nickel(II) selenide in P4₂/mmc by LDA+SOC => average Fermi velocity 1.911 10⁵ m/s
NbWMo in P3m1, -3% biaxial strain in the (0001) plane, other dimensions held by SCAN => average Fermi velocity 8.367 10⁵ m/s, energy difference ΔE with respect to the unstrained lattice 57.27 meV per atom, direction-averaged in-plane stress σ_ip (positive for tension) -20.23 GPa
Ag in Fm-3m by DFT-PBE => average Fermi velocity 13.88 10⁵ m/s, shear modulus (VRH average) 27.92 GPa, Hill Young's modulus E_H 76.11 GPa, elastic stiffness coefficient c11 112.8 GPa, elastic stiffness coefficient c12 82.70 GPa, elastic stiffness coefficient c44 42.17 GPa [experiment: shear modulus = 28 GPa (fcc), Young's modulus = 80 GPa (fcc), C11 = 124 GPa (A1, single crystal, 298 K, adiabatic), C12 = 94 GPa (single crystal, 300 K), C44 = 46.1 GPa (A1, single crystal, 298 K, adiabatic)]
ZnSnS2 in P4mm by LDA (VWN) => average Fermi velocity 4.332 10⁵ m/s
Pt2CuAl in P4/mmm, +3.6% uniaxial strain along [001], other dimensions held by DFT (LDA) (remark: doubtful) => average Fermi velocity 5.501 10⁵ m/s
hcp cobalt, +3.6% (0001) biaxial strain by DFT (r2SCAN) (remark: doubtful) => average Fermi velocity 3.305 10⁵ m/s
technetium trioxide in Pm3̄m by DFT (LDA) => average Fermi velocity 7.759 10⁵ m/s, shear modulus (VRH average) 128.5 GPa, Hill Young's modulus E_H 328.6 GPa, elastic stiffness coefficient c11 629.0 GPa, elastic stiffness coefficient c12 56.56 GPa, elastic stiffness coefficient c44 70.08 GPa
tetragonal NbRu, P = 5 GPa by DFT-PBEsol => average Fermi velocity 4.751 10⁵ m/s
hcp gold in P6₃/mmc, (112̄0) in-plane biaxial strain of +1.6%, no out-of-plane cell relaxation by DFT-PBE => average Fermi velocity 12.68 10⁵ m/s, direction-averaged in-plane stress σ_ip (positive for tension) 3.790 GPa
L12 Pd₃Ti by DFT (r2SCAN) => average Fermi velocity 2.738 10⁵ m/s
rocksalt silver monofluoride in Fm3̄m by DFT (LDA) => average Fermi velocity 2.134 10⁵ m/s
Ni3Si in Pm-3m by PW91 => average Fermi velocity 1.621 10⁵ m/s, shear modulus (VRH average) 101.0 GPa, Hill Young's modulus E_H 261.1 GPa, elastic stiffness coefficient c11 308.7 GPa, elastic stiffness coefficient c12 160.9 GPa, elastic stiffness coefficient c44 124.5 GPa [experiment: Young's modulus = 139.3 GPa]